As measured, unstrained O3 Pb1 Sn1 (Fd-3m) has a volume of 15.39 Å³/atom (diffraction). AM05 gives O3 Pb1 Sn1 (Amm2, orthorhombic) (-2.4% biaxial strain in the (001) plane) a volume of 13.8 Å³ per atom.
DFT-PBEsol gives Ti3VO6 (R3) (remark: doubtful) a density of states within about 0.2 eV of the Fermi level of 0.277 states/eV per atom and a spin polarisation near the Fermi level of -40.41 %.
mBJ predicts that Cd1 Mg1 S4 Zn2 (P3m1, trigonal) (-0.75% biaxial strain in the (0001) plane) has a hole mass (harmonic mean over directions) of 0.794 m_e.
DFT-PBE gives Co1 Ga5 Lu1 (P4/mmm, tetragonal) a volume of 17.0 Å³ per atom.